DFT results

CoNiZr2 (Fm-3m, cubic), (331) slab / r2SCAN meta-GGA / work function Φ 3.56 eV
yttrium oxytelluride (I4/mmm, tetragonal), (001) slab / band alignment in G0W0 (on r2SCAN's bands) / ionisation potential of the most stable crystal face from one-shot GW 7.05 eV / G0W0 electron affinity of the most stable surface 4.80 eV
Ba7Ti2Nb4O21 (R-3m) / r2SCAN meta-GGA / D_calc 6.14 g cm⁻³ / energy above the convex hull of competing phases 1 meV per atom / cohesive energy (E_coh) 6.47 eV atom⁻¹
KSnSb (P63mc), (10-10) surface / the study of adsorption in HSE06 (starting from r2SCAN+rVV10's structures) / CO adsorption energy (HSE06) -0.12 eV
A15 GaNb3 (Pm-3n, cubic) / r2SCAN meta-GGA / modulus of elasticity in shear 42 GPa / elastic modulus 116 GPa
PbTe3Tl4 (I4/mcm, tetragonal) / HSE06 hybrid DFT / calculated direct band gap 0.37 eV; vs measured: band gap = 0.19 eV (tetragonal, single crystal, ellipsometry / UV-vis diffuse reflectance)
GeO5Sr3 (I4cm, tetragonal) / an estimate of Ce³⁺'s light (PBEsol ΔSCF and a learned potential's force constants, scaled to measurement) / estimated Ce³⁺ 5d–4f photoluminescence (PL) energy 2.55 eV
AgPd14Sn (P4/mmm, tetragonal) / r2SCAN meta-GGA / formation energy per atom -0.14 eV atom⁻¹
Ba2Ir3O8 (C2/m, monoclinic), neutral O vacancy (VO) / r2SCAN meta-GGA / total magnetic moment difference (cell with one vacancy minus perfect cell) 0.00 Bohr magnetons
rhombohedral silver antimony ditelluride, (10-14) slab / r2SCAN+rVV10 / work function Φ 4.38 eV
C2I9La5 (P-1, triclinic) / r2SCAN meta-GGA / incompressibility 24 GPa
Ba2GeSb2 (P2_1/c, monoclinic) / r2SCAN+rVV10 / calculated bandgap energy 0.48 eV
Ba2O6PrSb (R-3, rhombohedral) / r2SCAN meta-GGA / formation energy per atom -2.83 eV atom⁻¹
CaSc2Te4 (R-3m, rhombohedral) / r2SCAN meta-GGA / D_calc 4.82 g cm⁻³ / energy above the convex hull of competing phases 55 meV per atom / cohesive energy (E_coh) 4.27 eV atom⁻¹
La6Ge3N2 (I4/mmm) / r2SCAN meta-GGA / volume 27.3 A^3/atom
ZrSnO4 (Cmmm) / DD-RSH-CAM with spin-orbit coupling / calculated bandgap energy 5.16 eV
OsRuZr2 (Fm-3m, cubic), (211) slab / r2SCAN meta-GGA / specific surface energy 2.58 J m⁻²
KSbTe2 (R-3m) / r2SCAN+rVV10 / modulus of elasticity in shear 18 GPa / elastic modulus 46 GPa
Mg2Al2Se5 (P-3m1), (0001) surface / band alignment in G0W0 (on r2SCAN's bands) / ionisation potential of the most stable crystal face from one-shot GW 6.29 eV / G0W0 electron affinity 3.50 eV
Fe2GeO5 (P-1), element: O, u: Fe 4 / r2SCAN+U with 4 eV on Fe / O vacancy formation energy E_vac at the surface 1.99 eV
ordered Zr0.75Ti0.25N (Pm-3m, cubic) / r2SCAN meta-GGA / incompressibility 260 GPa
RuSi2 (Cmce) / r2SCAN+rVV10 / Wulff shape elongation 1.05 / particle flatness (Wulff model) 1.04 / area fraction of the dominant facet family in the Wulff shape 38 % / average surface energy γ_avg of the Wulff particle 2.007 J m⁻² / formation energy of a 5-nanometer particle -0.344 eV atom⁻¹ / particle sphericity from the Wulff construction 0.91
ditin trioxide (R-3, rhombohedral) / r2SCAN meta-GGA / D_calc 5.34 g cm⁻³ / energy above the convex hull of competing phases 58 meV per atom / cohesive energy (E_coh) 4.59 eV atom⁻¹
ordered Mg0.5Hg0.5Te (I-42d, tetragonal) / the study of doping limits (r2SCAN+rVV10, against HSE06's band edges) / p-type dopability limit above the valence band edge 0.15 eV / n-type doping limit below the CBM 0.17 eV / doping limit (lesser of n-type and p-type) 0.15 eV